PBEsol predicts that InGaAl2Sb4 [Pm, #6] (uniaxially strained by -0.5% along [001]) (remark: doubtful: the gap is so narrow that the bands may be inverted) has a hole mass (harmonic mean over directions) of 0.089 m_e.
MACE-MPA-0 (machine-learned potential) predicts that SnGeO3 [C2/c, #15] has a volume of 15.5 Å³/atom.
PBE+SOC gives NbAlB4 [Pmmm] (+2.4% biaxial strain in the (100) plane, other dimensions held) a density of states within about 0.2 eV of the Fermi level of 0.234 states/eV per atom.
PBE+D3(BJ) predicts that Pt3TeSe5 [P3m1] (+4.5% biaxial strain in the (0001) plane) has a strain normal to the (0001) plane of -5.478 %.
PET-OMat-S (machine-learned potential) gives Co5Ni3SiGe3 [P3m1, #156] a bulk modulus of 165 GPa.
r2SCAN predicts that MgNi2O3 [Immm, #71] has a largest spin moment on one atom of 1.610 μB.
PBE+D4 predicts that Zn4Se2STe [Pm] (-1.5% biaxial strain in the (010) plane) has a calculated smallest direct gap of 0.953 eV.
PBE gives HgSiBi2 [P3m1, #156] (pressure: 1.5 GPa) a density of states within about 0.2 eV of the Fermi level of 0.504 states/eV per atom and a mean Fermi velocity of 4.721 10⁵ m/s.
PBE predicts that GeSi2 [I-4m2, #119] has a lowest optical phonon at the zone centre (negative if imaginary) of 97.42 cm⁻¹.
LDA predicts that NaBSe2 [P3m1] has a calculated band gap of 0.00 eV.
r2SCAN predicts that HfTaMoC3 [P-3m1, #164] (pressure: 15 GPa) has a density of states within about 0.4 eV of the Fermi level of 0.318 states/eV per atom.
GFN1-xTB (tight binding) predicts that GeSi5 [P3m1, #156] ((0001) biaxial strain, ε = +2.25%) has a lowest optical phonon at the zone centre (negative if imaginary) of 73.70 cm⁻¹.
MACE-MPA-0 (machine-learned potential) gives TaHfC2 [P4/mmm, #123] a bulk modulus of 329 GPa.
PET-OMat-S (machine-learned potential) predicts that C14 ScFe2 [P63/mmc, #194] ((10-10) biaxial strain, ε = -2%) has a volume of 13.6 Å³/atom. Measurements on unstrained ScFe2 (Fd-3m) find a volume of 14.53 Å³/atom (diffraction).
PBE+D3(BJ) gives Nb2WVS8 [P3m1, #156] a volume of 17.9 Å³/atom.
PBE0 gives Sr2ScTaO6 [C2/c] (+1.5% biaxial strain in the (001) plane) a calculated band gap of 5.79 eV.